Calculated properties

- Cu2Mg3NiY6 (Cmmm), +0.5% (010) biaxial strain: DFT (PBEsol) volume 23.4 Å³ per atom
- As6B7N (R3): DFT (r2SCAN) calculated minimum direct band gap 2.767 eV
- stannite Cu2HgSe4Sn, uniaxial ε_[110] = +1.5%, ε_⊥ = 0: DFT (PBEsol) lowest optical phonon frequency at Γ (imaginary shown as negative) 36.93 1/cm
- VPt (P4/mmm), -1% biaxial strain in the (001) plane: LDA (VWN) calculated bandgap energy 0.00 eV
- As3CuPb2 (Cc): DFT (PBEsol) θ_D^el 179.5 K
- Tl2Zn (I4/mcm): DFT (r2SCAN) (remark: doubtful: it relaxed to a cell whose proportions differ from the given one's by over 8%) volume 25.3 Å³ per atom
- CaLaSbTe (R3m): PET-OMAD-S (machine-learned potential) lowest optical phonon frequency at Γ (imaginary shown as negative) 88.51 1/cm
- AgF6KZr (P312), at 10 GPa: DFT (r2SCAN) lattice parameter a 6.014 angstrom, theoretical density 4.538 g/cm3, mean nearest-neighbour distance 2.088 angstrom, distance from silver to the closest atom in its first coordination shell 2.370 angstrom, longest Ag–neighbour distance in the first coordination sphere 2.370 angstrom, relative volume variation -22.24 %
- BiCs2Mg2Sb (P4mm): DFT (PBEsol) elastic modulus C13 10.61 GPa, elastic modulus C33 24.09 GPa, elastic modulus C44 7.86 GPa, polycrystalline Poisson's ratio ν (Hill average) 0.232, longitudinal wave velocity of the polycrystalline aggregate 2.632 km s⁻¹, transverse elastic wave velocity in the polycrystal 1.554 km s⁻¹
- HfO2 (P42/nmc), at 5 GPa: vdW-DF3-opt1 volume 10.7 Å³ per atom [observed: HfO2 (P21/c) at ambient pressure: volume = 11.53 Å³/atom (diffraction)]
- scandium oxide (Sc2O3) (Immm): hybrid DFT (HSE06) formation energy -3.69 eV/atom [observed: Sc2O3 (Ia-3): formation enthalpy = -1908 kJ/mol]
- Au2CaGa4Y (Amm2): DFT (r2SCAN) near-Fermi-level density of states (DOS, window half-width ≈ 0.2 eV) 0.221 states/eV per atom
- BaCaO6SrTe (Cm): DFT (r2SCAN) VRH shear modulus G 32.30 GPa, Hill-averaged Young's modulus 88.85 GPa, polycrystalline Poisson's ratio ν (Hill average) 0.375, longitudinal wave velocity of the polycrystalline aggregate 5.366 km s⁻¹, transverse elastic wave velocity in the polycrystal 2.398 km s⁻¹
- NbW (Amm2): DFT (r2SCAN) volume 16.8 Å³ per atom
- CNVW (R-3m): hybrid DFT (HSE06) near-Fermi-level density of states (DOS, window half-width ≈ 0.2 eV) 0.376 states/eV per atom
- M-type LuTaO4 (C2/c), -1.5% uniaxial strain along [001]: DFT (r2SCAN) static k value 18.8 [observed: unstrained LuTaO4 (M'-type fergusonite, P2/a, P2/c): static permittivity = 16.2 (ceramic, 300 K, infrared reflectivity fit)]